Computed values

BaEr2NiO5 (Immm) by DFT (PBEsol) => volume 13.0 Å³ per atom [experiment: volume = 13.44 Å³/atom (diffraction)]
ZrBi (P2_13) by mBEEF => volume 24.0 Å³ per atom [experiment: ZrBi (Cmcm): volume = 24.80 Å³/atom (293 K, diffraction)]
V6RuCo (Pm-3) by MS1 (remark: doubtful: it includes the strain energy of another functional's geometry) => energy of formation -0.25 eV per atom
GeO2 (P6_3/mmc) by DFT (PBEsol) => volume 21.5 Å³ per atom [experiment: GeO2 (P42/mnm): volume = 9.26 Å³/atom (diffraction)]
TiCuB (P-3m1), +1.5% biaxial strain in the (0001) plane by DFT (r2SCAN) (remark: doubtful: the average over energy may be far from the value at the Fermi level itself, and can even change the other way) => density of states within about 0.2 eV of the Fermi level 0.406 states/eV per atom
SrLaAu4Sn4 (P4mm) by DFT-LDA (remark: doubtful: the k-mesh, or the interpolation on it, may be too coarse) => density of states within about 0.2 eV of the Fermi level 0.384 states/eV per atom
Ti5Pt4Au (P4/mmm) by hybrid DFT (HSE06) => volume 15.4 Å³ per atom
YAuOS (Cmme), -1% biaxial strain in the (001) plane by DFT (PBEsol) => theoretical smallest direct gap 0.298 eV
Co3N2 (I4/mmm) by DFT (PBEsol) => net moment 0.14 μB per atom
Co2Fe5Ni5 (C2/m) by hybrid DFT (HSE06) => net moment 1.89 μB per atom
Cu2MoI6 (R-3) by DFT-LDA => theoretical band gap 0.00 eV
ordered CdSe0.2Te0.8 (I-4m2) by Stillinger-Weber (force field) => volume 32.7 Å³ per atom
Ag3AlF8 (C222), -1% uniaxial strain along [100] by DFT (r2SCAN) => density of states within about 0.4 eV of the Fermi level 0.491 states/eV per atom, energy relative to the unstrained cell 0.261 meV/atom, uniaxial stress, positive in tension -0.292 GPa
Kr (Fm-3m), +1% biaxial strain in the (111) plane by MACE-MPA-0+D3(BJ) (machine-learned potential) => energy relative to the unstrained cell 0.139 meV/atom, mean in-plane stress, positive in tension 0.040 GPa
L12 UAl3, +2.25% uniaxial strain along [001] by DFT (PBEsol) (remark: not the ground state) => volume 19.0 Å³ per atom [experiment: unstrained UAl3 (Pm-3m): volume = 19.23 Å³/atom (diffraction)]
Au2AgCu2Zn2 (C2/m) by BEEF-vdW (remark: doubtful: it includes the strain energy of another functional's geometry) => energy of formation -0.05 eV per atom